DFT results

| formula | space group | system | measured | theory | remark | average volume per atom [Å3/atom] |
|---|---|---|---|---|---|---|
| palladium calcium selenide Pd5CaSe | P4/mmm, No. 123 | - | - | PBEsol | - | 17 |
| ZrSi4GeN8 | I-4, No. 82 | +1.6% biaxial strain in the (001) plane | - | PBE | - | 11 |
| In2Al5BN8 | P3m1 | - | - | PBE | - | 11 |
| potassium hexafluoroarsenate | R-3, No. 148 | - | volume = 14.17 Å³/atom (291 K, diffraction) | CHGNet 0.3.0 (machine-learned potential) | doubtful | 16 |
| cesium silver yttrium bromide Cs2AgYBr6 | P4/mmm, No. 123 | P4/mmm order with 33% unlike pairs | - | r2SCAN | - | 37 |
| HfNb5N6 | C2/m | -2.4% uniaxial strain along [100] | - | r2SCAN | - | 11 |
| Mn-Fe-Ni compound Mn2Fe3Ni7 | Fmmm, No. 69 | +1% biaxial strain in the (001) plane | - | MACE-MPA-0 (machine-learned potential) | - | 12 |
| ordered Ge0.75Si0.25 | P-4m2, No. 115 | - | - | PBE | - | 23 |
| Al2TaNbO8 | Imm2 | - | - | PET-OMat-S (machine-learned potential) | - | 11 |
| iron nickel germanide FeNiGe | P6_3/mmc, No. 194 | - | - | LDA | doubtful | 11 |
| barium lead hafnium oxide Ba2PbHf3O9 | P4/mmm, No. 123 | - | - | PET-OMat-S (machine-learned potential) | - | 15 |
| rock-salt beryllium selenide | - | - | - | PET-OMat-S (machine-learned potential) | - | 15 |
| CsCdI2Br | Pmm2 | - | - | MACE-MPA-0 (machine-learned potential) | - | 41 |
| KCaCO3F | P-6m2, No. 187 | - | volume = 14.34 Å³/atom (295 K, diffraction) | PBEsol | - | 14 |
| InGaZnO4 | R3m | -2.4% uniaxial strain along [0001] | - | PET-OMAD-S+D3(BJ) (machine-learned potential) | - | 11 |
| PtNi3GeSi3 | Pm, No. 6 | +2.4% biaxial strain in the (010) plane | - | PET-OMat-S (machine-learned potential) | - | 13 |